Simulation summary

Ir, P = 7.5 GPa by GGA-PBEsol => average volume per atom 14 Å³/atom [lab value: Ir (Fm-3m) at ambient pressure: volume = 14.15 Å³/atom (diffraction)]
AlBAs2 (P-4m2), uniaxial strain ε = +1% along [100] by PBE+D3(BJ) => elastic strain energy 0.904 meV per atom, uniaxial stress (tension positive) 1.606 GPa
Al3Ni (P-6m2) by r²SCAN => average volume per atom 14 Å³/atom
antifluorite K2Se (Fm-3m) by GW (G0W0@PBE) => calculated minimum direct band gap 3.903 eV
otavite (CdCO3) (R-3c) by r²SCAN (remark: doubtful: it includes the strain energy of another functional's geometry) => enthalpy of formation -1.5 eV per atom [lab value: formation enthalpy = -178.2 kcal/mol (298 K)]
Mg2PI (R-3m) by GGA-PBEsol => conduction-band effective mass 0.26 m_0
L12 Pd3Lu by r²SCAN => average volume per atom 17 Å³/atom [lab value: volume = 16.43 Å³/atom (diffraction)]
ω-Zr (P6/mmm) by AM05 => average volume per atom 22 Å³/atom [lab value: Zr (Im-3m): volume = 23.72 Å³/atom (diffraction)]
GaSb, under biaxial strain of +2% in the (110) plane by PET-MAD-S 1.6 (machine-learned potential) => average volume per atom 30 Å³/atom
zinc blende BeS by r²SCAN+D3(BJ) => average volume per atom 14 Å³/atom
PdLuSb (F-43m), lattice parameters set to LuNiSb values by LAK => calculated energy gap 0.4 eV
AlN, P = 20 GPa by GGA-PBEsol => frequency of the lowest Γ-point optical mode (negative values denote imaginary frequencies) 234.6 cm-1, directionally averaged lattice thermal conductivity κL at 300 K 454.4 W/mK, phonon thermal conductivity κph in the plane normal to c at 300 K 454.2 W/mK, κL along the c axis at 300 K 454.8 W/mK, average κL at 300 K (isotopically pure) 455.3 W/mK [lab value: AlN (P63mc): thermal conductivity = 2.5 W/(cm K) (single crystal, 300 K, grown by sublimation); AlN (P63mc) at ambient pressure: thermal conductivity = 285 W/(m K) (300 K), thermal conductivity = 285 W/(m K) (295 K)]
ZnCSe3 (R-3c) by r²SCAN => calculated energy gap 0.3 eV
rhombohedral Al4C3 (R-3m), under biaxial strain of +1% in the (0001) plane by GGA-PBEsol => isotropic aggregate VS 6.161 km s⁻¹, θD^el 893.6 K
Al2InP2N (P3m1) by GGA-PBEsol => mass density 3.651 g/cm³, average distance from each atom to its closest neighbor 2.167 Å, a-axis length 3.751 Å, length of lattice vector c 9.137 Å, mean bond length between the N site and its 4 nearest neighbours 2.164 Å
β-cristobalite SiO2 (I-42d), under biaxial strain of -3% in the (001) plane by GGA-PBEsol => average volume per atom 14 Å³/atom [lab value: unstrained SiO2 (P3221): volume = 12.55 Å³/atom (diffraction)]
AlSb (F-43m) by GGA-PBE => average volume per atom 30 Å³/atom [lab value: volume = 28.86 Å³/atom (diffraction)]
SnHgLu (F-43m) by PET-OMAD-S (machine-learned potential) => average volume per atom 26 Å³/atom
Li2PdH2 (I4/mmm) by r²SCAN => resistivity ρ at 300 K 11 μΩ cm
Cd2HgSeTe2 (I-4m2) by PET-OMAD-S (machine-learned potential) => elastic stiffness constant C44 18.40 GPa, Voigt-Reuss-Hill Poisson ratio ν_VRH 0.370, longitudinal wave speed cL in a polycrystal 3.024 km s⁻¹, isotropic aggregate VS 1.375 km s⁻¹, θD^el 145.0 K
layered NbLiO2, biaxially strained by +1.5% in the (0001) plane, cell otherwise fixed by LAK => calculated minimum direct band gap 1.837 eV
AuCu3-type YIn3 (Pm-3m) by GGA-PBEsol => intraband plasma frequency ωp (isotropic average) 6.440 eV, directionally averaged resistivity–mean free path product 10.78 10⁻¹⁶ Ω m², Voigt-Reuss-Hill Poisson ratio ν_VRH 0.291, longitudinal wave speed cL in a polycrystal 3.692 km s⁻¹, isotropic aggregate VS 2.003 km s⁻¹, θD^el 231.3 K
ordered InP0.5Sb0.5 (P-4m2) by LDA => Voigt–Reuss–Hill shear modulus 26.54 GPa, Young's modulus E in the Hill approximation 69.04 GPa, elastic stiffness constant C11 99.09 GPa, elastic stiffness constant C12 28.66 GPa, elastic stiffness constant C13 45.53 GPa, elastic stiffness constant C33 82.46 GPa
antifluorite K2S by GGA-PBEsol => Voigt-Reuss-Hill Poisson ratio ν_VRH 0.290, longitudinal wave speed cL in a polycrystal 4.277 km s⁻¹, isotropic aggregate VS 2.326 km s⁻¹, θD^el 242.0 K
alpha-AlLiO2 (R-3m), biaxially strained by +1.6% in the (11-20) plane, cell otherwise fixed by rigid-ion Morse (force field) => elastic strain energy 5.166 meV per atom, direction-averaged in-plane stress σip (positive for tension) 6.227 GPa
rutile-type RuO2, uniaxial strain ε = -0.5% along [110] by GGA-PBEsol => total EPC strength λ 0.865, mean free path le of conduction electrons at 300 K 4.396 nm
rutile IrO2, P = 9 GPa by PET-OMAD-S (machine-learned potential) => average volume per atom 10 Å³/atom [lab value: IrO2 (P42/mnm) at ambient pressure: volume = 10.68 Å³/atom (diffraction)]
BiTlTe2 (C2/m) by GGA-PBEsol => average volume per atom 34 Å³/atom
Ti2CS (P63/mmc), +2% biaxial strain in the (0001) plane, other dimensions held by GGA-PBEsol => average distance from each atom to its closest neighbor 2.253 Å, distance from sulfur to the closest atom in its first coordination shell 2.511 Å, maximum distance from S to its first-shell neighbors 2.511 Å
NaN3 (R-3m) by mBJ => calculated energy gap 5.4 eV
AlAs, uniaxial strain ε = -0.5% along [001] by GGA-PBEsol => mass density 3.701 g/cm³, average distance from each atom to its closest neighbor 2.458 Å, distance from aluminum to the closest atom in its first coordination shell 2.458 Å, maximum distance from Al to its first-shell neighbors 2.458 Å, average transverse strain 0.169 % [lab value: unstrained AlAs (F-43m): density = 3.73 g/cm³ (300 K)]
NbTaC (P3m1), lattice parameters set to TaNbN values by GGA-PBEsol => resistivity ρ at 300 K 24 μΩ cm